{"compound": "K3Li3MgI8", "space_group": "R-3m", "method": "r2SCAN+rVV10", "formation enthalpy [eV/atom]": -1.44}
{"compound": "potassium lutetium sulfide", "space_group": "R-3m", "method": "hybrid DFT (HSE06)", "computed direct band gap [eV]": 4.26, "computed Eg^SOC [eV]": 3.27, "observed": "optical gap = 4.03 eV (at room temperature, by photoluminescence excitation, on Eu-doped single-crystalline platelets)"}
{"compound": "rubidium potassium gold antimonide Rb3KAu2Sb2", "space_group": "Pm", "method": "r2SCAN+rVV10", "computed direct band gap [eV]": 1.28, "computed Eg^SOC [eV]": 1.21}
{"compound": "FeCrF6", "space_group": "R-3", "method": "r2SCAN+U shifted to the HSE06 gap", "no(589 nm)": 1.64, "refractive index along the c axis at 589 nm": 1.66}
{"compound": "silver magnesium fluoride AgMgF6", "space_group": "P-31c", "method": "DFT (r2SCAN)", "silver electric field gradient (Vzz) [×10²¹ V/m²]": -19.3, "Ag-site field-gradient asymmetry parameter": 0.12, "magnesium electric field gradient (Vzz) [×10²¹ V/m²]": -1.73, "Mg-site field-gradient asymmetry parameter": 0.13, "magnitude of e²qQ/h at the Mg site [MHz]": 8.32, "highest pure quadrupole resonance frequency of magnesium [MHz]": 2.49}
{"compound": "C16H16N4O6S2", "space_group": "P-1", "method": "r2SCAN+rVV10", "VB1–VB2 splitting [eV]": 0.70}
{"compound": "calcium zirconium arsenide CaZrAs2", "space_group": "R-3m", "method": "DFT (r2SCAN)", "shear modulus [GPa]": 51.7, "Young's modulus [GPa]": 127, "Poisson's ratio": 0.23, "ρ [g cm⁻³]": 5.05, "K [GPa]": 76.9, "universal anisotropy index (5G_V/GR + KV/KR − 6)": 0.61}
{"compound": "sodium vanadium selenide NaVSe2", "space_group": "R-3m", "method": "DFT (r2SCAN)", "V atomic magnetic moment μ(V) [Bohr magnetons]": 1.90, "Se atomic magnetic moment μ(Se) [Bohr magnetons]": -0.07}
{"compound": "carbon", "space_group": "P6_3/mmc", "method": "r2SCAN+rVV10", "lightness (L*)": 56, "a* value": 1, "b* (CIELAB color)": 1, "CIELAB chroma C*": 1}
{"compound": "tantalum chromium boride TaCrB", "space_group": "Pnma", "method": "DFT (r2SCAN)", "mean imaginary part of the interband dielectric function from 800 to 2500 nm": 41}
{"compound": "Co-Ni-Sn compound CoNiSn2", "space_group": "P2/m", "method": "DFT (r2SCAN)", "elastic stiffness constant C11 [GPa]": 192, "elastic stiffness constant C12 [GPa]": 53.7, "elastic stiffness constant C13 [GPa]": 90.7, "elastic stiffness constant C22 [GPa]": 233, "elastic stiffness constant C23 [GPa]": 67.7, "elastic stiffness constant C33 [GPa]": 207}
{"compound": "strontium gold silicide SrAuSi", "space_group": "P2_13", "method": "DFT (r2SCAN)", "mean atoms-in-molecules (AIM) charge on Sr [e]": 1.40, "mean atoms-in-molecules (AIM) charge on Au [e]": -1.48, "mean atoms-in-molecules (AIM) charge on Si [e]": 0.09}
{"compound": "barium hexafluoroarsenate", "space_group": "P1", "method": "r2SCAN+rVV10 shifted to the HSE06 gap", "direct absorption onset at α = 1 μm⁻¹ [eV]": 8.45, "computed offset of the absorption onset above the band gap [eV]": 0.39, "direct absorption onset at α = 10 μm⁻¹ [eV]": 8.85, "589 nm absorption coefficient due to k-conserving transitions [per μm]": 0.00, "theoretical maximum power conversion efficiency of a 0.5 μm thick solar cell from direct absorption [%]": 0.0}
{"compound": "cesium mercury sulfide Cs2Hg6S7", "space_group": "P4_2nm", "method": "r2SCAN+rVV10", "mean atomic volume [A^3/atom]": 27.3, "observed": "volume = 27.62 Å³/atom (215 K, diffraction)"}
{"compound": "Yb(SeO3)F", "space_group": "P21/c", "method": "DFT (r2SCAN)", "effective mass of holes at 25° to the ab-plane normal [m_0]": 1.4, "effective mass of holes at 25° to the a-axis [m_0]": 7.1, "mh* (∥ b) [m_0]": 8.0}
{"compound": "Ba-Cu-Sn compound BaCuSn2", "space_group": "Cmcm", "method": "DFT (r2SCAN)", "formation enthalpy [eV/atom]": -0.50}